[HISS] FeNb8 [#69], (010)-oriented surface, 14.5 Å film: density of states within about 0.2 eV of the Fermi level = 0.730 states/eV per atom
[PBEsol] Al6CuNiPt2 [#156], (11-20)-oriented surface, 6.2 Å film: work function = 4.7 eV
[HSEsol] YZrB4 [P6/mmm]: calculated band gap = 0.0 eV
[HSE06] BaCuSn [C2/m], (010) surface, 8.7 Å film: work function = 3.3 eV
[r²SCAN+rVV10] SnZrSe4 [#44], atomically thin sheet, 1 layer: formation energy = -0.9 eV per atom
[r²SCAN+D3(BJ)-ATM] ZnMgTe2 [#33], (010)-oriented surface, 4.4 Å film: surface energy = 0.4 J/m²
[LDA] BiCu3Se4 [#31] (remark: doubtful: it includes the strain energy of another functional's geometry): formation energy = -0.1 eV per atom
[r²SCAN+rVV10] Sn2Si5 [C2/m], (001) surface, 9.2 Å film, hydrogen-capped: ionization energy = 4.7 eV
[evGW0@r²SCAN] SnCa2O4 [#55]: calculated widest gap near the Fermi level = 4.955 eV, calculated gap between filled and empty levels = 4.955 eV; vs experiment: band gap = 5.05 eV
[HSE06] Sr6GeN2 [C2/m], (110) surface, 9.5 Å film (remark: doubtful: it includes the strain energy of another functional's geometry): surface energy = 0.4 J/m²
[r²SCAN+SOC] CuPd3 [#194]: density of states within about 0.2 eV of the Fermi level = 1.127 states/eV per atom
[r²SCAN] AuAgPt2W2 [#74]: volume = 16 Å³ per atom
[vdW-DF] AgAuHf [#123], (110)-oriented surface, 9.9 Å film: density of states within about 0.2 eV of the Fermi level = 0.533 states/eV per atom
[HSE03] Sc4PdGa3 [P4/mmm]: density of states within about 0.4 eV of the Fermi level = 0.412 states/eV per atom
[AM05] AgBC4N4 [P-43m], Zr substituting for Ag, 1 in 4: calculated widest gap near the Fermi level = 2.674 eV, calculated gap between filled and empty levels = 0.000 eV
[vdW-DF3-opt1] C40 TaGe2, (11-20)-oriented surface, 9.1 Å film (remark: doubtful: it includes the strain energy of another functional's geometry): surface energy = 1.7 J/m²
[vdW-DF3-opt2] Al3Zr12Hf [#123], neutral aluminum monovacancy (V_Al) (site 2 of 2), 32-atom cell: density of states within about 0.4 eV of the Fermi level = 1.147 states/eV per atom
[PBEsol] Al2Ni9Mo [#123], manganese-for-nickel substitution (Mn_Ni) (site 4 of 4), 11.1% Mn: density of states within about 0.4 eV of the Fermi level = 0.791 states/eV per atom, spin polarisation near the Fermi level = -18.22 %, net spin moment of the cell = 2.345 μB, largest spin moment on one atom = 2.079 μB
[HSE06] ZnPtSr [#194], gallium-for-zinc substitution (Ga_Zn), 1 in 8 (remark: doubtful): density of states within about 0.4 eV of the Fermi level = 0.293 states/eV per atom
[PBEsol] Al5Mn2V [#139], (100)-oriented surface, 3.8 Å film (remark: doubtful): work function = 4.5 eV
[r²SCAN] Co2Ni7 [P-31m], (11-20) surface, 6.4 Å film: surface energy = 2.5 J/m²
[r²SCAN] ZnTe [#216], (110)-oriented surface, 4.3 Å film: electron affinity = 2.9 eV; vs experiment: ZnTe (F-43m): electron affinity = 3.53 eV
[PBEsol] SrBa5O6 [#12]: volume = 20 Å³ per atom
[LDA] LiGeBiTe3 [#156], (11-20)-oriented surface, 8.5 Å film: electron affinity = 4.0 eV
[HSE06] Sr2AgGa3 [Fmmm], Zn substituting for Ga (site 1 of 2), 1 in 18: density of states within about 0.4 eV of the Fermi level = 0.473 states/eV per atom
[TASK] WGe2 [#139], (101)-oriented surface, 15.3 Å film: calculated band gap = 0.0 eV
[r²SCAN] TlFeF6 [R-3], neutral Li interstitial, 32-atom cell: largest shift of a host atom = 0.223 Å
[r²SCAN] Cd3SSeTe [#9], (010)-oriented surface, 11.3 Å film: ionization energy = 5.8 eV
[PBEsol] Ga6P5As [#5]: static dielectric constant = 13
[HSE12s] In2ScYN4 [#99], (110)-oriented surface, 4.7 Å film: calculated band gap = 1.5 eV
[PBEsol] AuAg4Zn4 [I4/mmm], (110) surface, 6.2 Å film (remark: doubtful): work function = 4.4 eV
[LDA] Ga4NPAs2 [#38], neutral arsenic monovacancy (V_As), 32-atom cell, from the pure elements (remark: doubtful: it includes the strain energy of another functional's geometry): formation energy = 2.0 eV